DFT results

farringtonite-type cobalt orthophosphate [P21/c]
functional: r2SCAN+U
largest local moment: 2.64 μ_B
net magnetization: 0.00 T
min(E_non-FM) − E_FM: -6 meV per magnetic atom
expt.: ordered moment 3.77 μB (single crystal, for Co, 4.2 K, single-crystal neutron diffraction)

Na2NiTiO4 [P2/c]
functional: r2SCAN
largest local moment: 1.62 μ_B
net magnetization: 0.00 T
min(E_non-FM) − E_FM: -3 meV per magnetic atom

Ti2Br3F3 [Amm2]
functional: r2SCAN+rVV10
remark: the magnetic order is undecided
largest local moment: 0.69 μ_B
net magnetization: 0.13 T
min(E_non-FM) − E_FM: 0.0 meV per magnetic atom

EuGaSi [P63/mmc]
functional: r2SCAN
largest local moment: 6.80 μ_B
net magnetization: 0.00 T
abs((N_↑ − N_↓)/(N_↑ + N_↓)) at E_F: 0.0 %
min(E_non-FM) − E_FM: -9 meV per magnetic atom